HgIn4P4S [R3m], Ge_In defect (site 2 of 4), sublattice concentration 1/16
functional: PBEsol
calculated maximum gap around the Fermi energy: 0.218 eV
calculated HOMO-LUMO gap: 0.000 eV

BaFe2P2O8 [R-3], As_P defect, sublattice concentration 1/8
functional: vdW-DF-cx
calculated maximum gap around the Fermi energy: 0.285 eV
calculated HOMO-LUMO gap: 0.023 eV
measured: undoped BaFe2P2O8 (R-3): optical gap 1.5 eV (optical spectroscopy)

GaAl7P4As4 [P1], As_P (q = 0) defect (site 3 of 4), 32-site supercell
functional: HSE06
calculated maximum gap around the Fermi energy: 2.028 eV
calculated HOMO-LUMO gap: 2.028 eV

H2FePO5 [C2/c], N_O defect (next to 2 H), 5% N substitution
functional: HSE06
remark: not the ground state
calculated maximum gap around the Fermi energy: 1.544 eV
calculated HOMO-LUMO gap: 1.544 eV
net μ_spin per cell: 19 μB
largest local magnetic moment (spin contribution): 4.184 μB

Ga5Al2As7 [Imm2], Ge substituting for Ga (site 3 of 3), 1 in 10
functional: HSE06
calculated maximum gap around the Fermi energy: 1.110 eV
calculated HOMO-LUMO gap: 0.000 eV

Al7P2As5 [I-4m2]
functional: HSE06
calculated maximum gap around the Fermi energy: 2.082 eV
calculated HOMO-LUMO gap: 2.082 eV

Cu2B2S3Se [C2], P substituting for S (site 2 of 2), 1 in 12
functional: HSE06
calculated maximum gap around the Fermi energy: 1.531 eV
calculated HOMO-LUMO gap: 0.776 eV
net μ_spin per cell: 1 μB
largest local magnetic moment (spin contribution): 0.189 μB

GaAl3As3Sb [Amm2], In substituting for Ga, 25% In
functional: HSE06
calculated maximum gap around the Fermi energy: 1.003 eV
calculated HOMO-LUMO gap: 1.003 eV

In2GaN3 [R3]
functional: DSH
calculated maximum gap around the Fermi energy: 1.321 eV
calculated HOMO-LUMO gap: 1.321 eV

KCrC4H4O10 [C2/m], V_H (q = 0) defect, 40-site supercell
functional: HSE06
remark: doubtful
calculated maximum gap around the Fermi energy: 1.864 eV
calculated HOMO-LUMO gap: 1.864 eV
net μ_spin per cell: 1 μB
largest local magnetic moment (spin contribution): 2.866 μB

GaAlN2 [P4/nmm], H_i (q = 0) defect, 32-site supercell
functional: HSE06
calculated maximum gap around the Fermi energy: 2.848 eV
calculated HOMO-LUMO gap: 0.000 eV

Si (silicon) [P21/m], He_i (q = 0) defect, 36-site supercell
functional: HISS
calculated maximum gap around the Fermi energy: 1.674 eV
calculated HOMO-LUMO gap: 1.674 eV
measured: undoped Si (phase not stated): band gap 1.12 eV (298 K, indirect, bulk)